First-principles data

At the PBEsol level, monoclinic Nb<sub>3</sub>Ti<sub>2</sub>N<sub>5</sub> in C2/m (uniaxially strained by -1% along [100]) shows a volume of 10 Å³/atom. According to PBE, trigonal GaAlP<sub>2</sub> in P3m1 has a lattice constant a of 3.885 Å, a lattice constant c of 12.78 Å, a density of 3.156 g/cm³ and a mean distance to the nearest neighbour of 2.382 Å. According to r2SCAN, diamond cubic Si in Fd-3m has a calculated band gap of 0.8 eV. Experiment gives Si (Fd-3m) a band gap of 1.12 eV (diamond cubic, 300 K, absorptance spectroscopy with Tauc analysis). At the AM05 level, hexagonal Zr<sub>2</sub>P in P-62m (remark: doubtful: it includes the strain energy of another functional's geometry) shows an energy of formation of -1.1 eV/atom. At the Stillinger-Weber (force field) level, Zn2SSe in P3m1 (P3m1 order with 38% unlike pairs) shows a volume of 21 Å³/atom. According to PET-OMat-S (machine-learned potential), tetragonal Al<sub>2</sub>CoTa in P4/mmm has an energy of formation of -0.3 eV/atom. According to PBEsol, Cd2ZnS2Se in P3m1 has a mean electron mass of 0.10 m_e. At the r2SCAN level, trigonal PbSiGe<sub>2</sub> in P3m1 (under uniaxial strain of -2.25% in the [0001] direction, other dimensions fixed) shows a mean distance to the nearest neighbour of 2.479 Å, a shortest distance from Si to its first shell of neighbours of 2.362 Å and a longest distance from Si to its first shell of neighbours of 2.656 Å.